As measured, KN3 (I4/mcm) has a size of the birefringence of 0.14 (at 589 nm, approximate value). r2SCAN gives tetragonal KN3 (remark: of the electrons alone, at long wavelengths) a birefringence of 0.221.
Experimentally, Na2In2GeS6 (Cc) has a = 12.165, b = 7.821, c = 12.236 Å (single crystal, 293 K, single-crystal X-ray diffraction, on the paper's own axes). r2SCAN predicts that Na2In2GeS6 (space group Cc) has a lattice constant a of 12.164 Å, a lattice constant b of 7.928 Å, a lattice constant c of 12.398 Å and a cell angle β of 108.67 degrees.
In the lab, RbPb2Cl5 (P21/c) shows a band gap of 4.83 eV (monoclinic). HSE06 predicts that RbPb2Cl5 (space group P2_1/c) (after r2SCAN+rVV10 structural relaxation) has a calculated band gap of 4.61 eV.
In the lab, NaSc(SeO3)2 (Pnma) shows an optical gap of 5.5 eV (298 K, UV-vis diffuse reflectance). vdW-DF3-opt2 gives NaSc(SeO3)2 (space group Pnma) a calculated least direct gap of 3.79 eV.
In the lab, Ca4LaO(BO3)3 (Cm) shows a = 8.168, b = 16.081, c = 3.63 Å (X-ray diffraction, on the paper's own axes). BLYP gives Ca4LaO(BO3)3 (space group Cm) a lattice constant a of 8.276 Å, a lattice constant b of 16.382 Å, a lattice constant c of 3.681 Å and a cell angle β of 101.39 degrees.
PBE+D3 predicts that BaTe4O9 (space group C2/c) has a lattice constant a of 19.705 Å, a lattice constant b of 4.474 Å, a lattice constant c of 23.131 Å and a cell angle β of 111.95 degrees.
Experiment gives GeS2 (amorphous, glass) an optical gap of 3.2 eV (approximate). r2SCAN predicts that layered monoclinic GeS2 has a calculated band gap of 2.73 eV.
HSE06 gives CsOs2O6 (space group Fd-3m) a volume of 14.5 Å³/atom.
Experiment gives NaNbO3 (Pbcm) a formation enthalpy of -1315.9 kJ/mol, or -2.7277 eV/atom (298 K). SCAN predicts that antiferroelectric orthorhombic NaNbO3 (space group Pbcm) has a formation energy of -2.77 eV/atom.
Experiment gives Pd2MnSn (Fm-3m) a volume of 16.25 Å³/atom (diffraction). BEEF-vdW gives Pd2MnSn (space group Fm-3m) a volume of 17.0 Å³/atom.
optB88-vdW gives CaAlSiN3 (space group Cc) a formation energy of -1.53 eV/atom.
Experiment gives Y2O3 (Ia-3) a volume of 14.81 Å³/atom (diffraction). PBE predicts that cubic Y2O3 (space group Ia-3) has a volume of 15.1 Å³/atom.